Computed values

- lead aluminum zirconium oxide PbAl2ZrO6 (R32): GGA-PBEsol cell volume per atom 10.4 Å3/atom
- vanadium nitride V4N (Pm-3m): GGA-PBE cell volume per atom 12.2 Å3/atom
- ordered Sn0.5Ge0.5Si2N4 (Pm), uniaxial strain ε = -1.5% along [001]: GFN1-xTB (tight binding) cell volume per atom 11.6 Å3/atom
- lutetium aluminum hafnium oxide LuAlHfO5 (Amm2): r2SCAN meta-GGA cell volume per atom 13.0 Å3/atom
- Ta-W-Mo compound TaW5Mo2 (Pm), under biaxial strain of +2% in the (010) plane: EAM (force field) cell volume per atom 16.4 Å3/atom
- PbSb2O6 (P-31m), under 3 GPa pressure: r2SCAN meta-GGA cell volume per atom 14.3 Å3/atom [experiment: PbSb2O6 (P-31m) at ambient pressure: volume 14.49 Å³/atom (diffraction)]
- RbH8InN4 (P4/n), under biaxial strain of -1.5% in the (001) plane: GGA-PBEsol cell volume per atom 11.0 Å3/atom
- Sc-Mo-Cr compound ScMo2Cr (P2/m), under biaxial strain of +1% in the (100) plane: GGA-PBE cell volume per atom 15.9 Å3/atom
- rock-salt TiC: GFN1-xTB (tight binding) cell volume per atom 9.8 Å3/atom [experiment: volume 10.13 Å³/atom (diffraction)]
- W2MoC3 (P-6m2): GGA-PBE cell volume per atom 10.5 Å3/atom
- zirconium selenide ZrSe2 (P-3m1): PBE+D3(BJ) cell volume per atom 24.3 Å3/atom
- zirconium tin platinum sulfide Zr2SnPtS8 (C2/m), C2/m configuration, 33% heteroatomic pairs: GGA-PBE cell volume per atom 23.3 Å3/atom
- SiGe (P21/m), +2% biaxial strain in the (001) plane: GGA-PBEsol cell volume per atom 22.0 Å3/atom
- tungsten molybdenum silicide W2MoSi6 (C222), under biaxial strain of +1% in the (001) plane: CHGNet 0.3.0 (machine-learned potential) cell volume per atom 13.7 Å3/atom
- GaAlN2 (P3m1): GGA-PBEsol cell volume per atom 10.9 Å3/atom
- TiSi3O8 (P-4m2), +1% uniaxial strain along [001]: PET-OMat-S (machine-learned potential) cell volume per atom 19.1 Å3/atom